Li2Cu6ZrTiTe8 [F-43m, #216] / MS-B86bl (remark: doubtful: it includes the strain energy of another functional's geometry) / energy of formation: -0.48 eV/atom
Sc3Ru2Au [P4/mmm, #123] / r²SCAN+SOC (remark: doubtful: it includes the strain energy of another functional's geometry) / energy of formation: -0.78 eV/atom
GeSb2Se4 [R3m, #160] / DFT-LDA / energy of formation: -0.24 eV/atom
K2Li2RhO4 [C2/m] / GGA-PBEsol / energy of formation: -1.42 eV/atom
Fe5CoAl6 [Cmmm, #65] / r2SCAN meta-GGA / energy of formation: -0.23 eV/atom
CsAlTe2 [I4/mcm, #140] / GGA-PBEsol / energy of formation: -0.78 eV/atom
CuHg2GaS4 [I-42m, #121] / TM (remark: doubtful: it includes the strain energy of another functional's geometry) / energy of formation: -0.33 eV/atom
YCo2Ga2 [I4/mmm] / DFT-LDA (remark: doubtful: it includes the strain energy of another functional's geometry) / energy of formation: -0.50 eV/atom
Au3Ag3In2 [P3m1, #156] / GGA-PBEsol / energy of formation: 0.04 eV/atom
Au4Ag2CdSn2 [Cm, #8] / r2SCAN meta-GGA / energy of formation: -0.05 eV/atom
CeTi2O6 [P-31m] / GGA-PBEsol / energy of formation: -3.21 eV/atom; vs expt.: CeTi2O6 (C2/m): formation enthalpy = -2949 kJ/mol (298 K, oxide melt drop solution calorimetry)
Zr2TiMoZn2 [Cmmm] / r2SCAN meta-GGA / energy of formation: -0.23 eV/atom